LaIrGe (Pnma), no spin; r2SCAN; bulk modulus K: 112 GPa
Be2Zr (#227); r2SCAN; bulk modulus K: 108 GPa
Ga2Nb (#63); r2SCAN; total magnetic moment per atom: 0.00 μ_B/atom
LiAgMnS2 (I212121); BEEF-vdW; ΔH_f: -0.73 eV atom⁻¹
greenockite (CdS); r2SCANh; volume per atom: 25.3 Å³ per atom; vs experimental value: volume 25.12 Å³/atom (diffraction)
Ti2Zr3Si3 (#193); r2SCAN; volume per atom: 17.5 Å³ per atom
Zr3ScS6 (#12); r2SCAN; average potential for lithium uptake down to 0.05 V: 0.65 V; lithium storage capacity with a lower cutoff voltage of 0.05 V: 629 mAh/g; volume change on Li uptake down to 0.05 V: 78 %
CrWO6H3 (#146); r2SCAN; crystallographic density D_x: 5.29 g cm⁻³; formation energy with respect to competing phases: 30 meV atom⁻¹; cohesion energy: 5.03 eV atom⁻¹
L12 Al3Y (#221); r2SCAN; total magnetic moment per atom: 0.00 μ_B/atom
Ba2VSi2O7Br (P4bm); r2SCAN+U; total magnetic moment per atom: 0.00 μ_B/atom
FeMnN2 (#115); r2SCAN; crystallographic density D_x: 5.34 g cm⁻³; formation energy with respect to competing phases: 52 meV atom⁻¹; cohesion energy: 4.68 eV atom⁻¹; density of states at the Fermi level: 0.36 per eV per atom
CsFrSe2 (#44); r2SCAN, from the elastic constants; polycrystalline longitudinal sound velocity: 1.88 km s⁻¹; shear-wave speed in the polycrystal: 0.82 km s⁻¹; Debye characteristic temperature from elastic data: 72 K